Simulation summary

trigonal Ag2Al3 in #164 was studied in HSE06, where its calculated Eg equals 0.00 eV.

trigonal PbMn2F6 in #162 was studied in DD-r2SCANH, where its calculated Eg equals 6.46 eV.

rhombohedral Ge2S3H2 in #148 (-0.75% biaxial strain in the (0001) plane) was studied in HSE06+D3, where its calculated Eg equals 3.67 eV.

orthorhombic Ba2SnOS3 in #71 was studied in PBEsol, where its calculated Eg equals 0.75 eV.

rhombohedral LaHfP2 in #166 was studied in LDA, where its calculated Eg equals 0.00 eV.

Measurements on LaNbO4 (C2/c) find a band gap of 4.35 eV (monoclinic fergusonite, powder, UV-vis diffuse reflectance). Within DSH, fergusonite lanthanum orthoniobate is found to have a calculated Eg of 6.73 eV.

As measured, unstrained TaSe2 (P63/mmc) has a band gap of 0 eV (a metal, no gap). hexagonal tantalum(IV) selenide in #187 (+4.5% biaxial strain in the (0001) plane, other dimensions held) was studied in rev-vdW-DF2, where its calculated Eg equals 0.00 eV.

hexagonal Y3PdNiCuSi3 in #174 (+2.4% biaxial strain in the (0001) plane, other dimensions held) was studied in HSE06, where its calculated Eg equals 0.00 eV.

orthorhombic Cu2CdSiSe2Te2 in #42 (-2.25% biaxial strain in the (100) plane, other dimensions held) was studied in HSE06, where its calculated Eg equals 1.27 eV.

Within HSE06, monoclinic V2MoTe6 in #12 is found to have a calculated Eg of 0.00 eV.

Within mBEEF, tetragonal Ag5NO4Se in #129 is found to have a calculated Eg of 0.41 eV.

In experiments on Al (phase not stated) at ambient pressure, the band gap is 0 eV (a metal, no gap). Al in Im-3m (at 10 GPa) was studied in HSE06, where its calculated Eg equals 0.00 eV.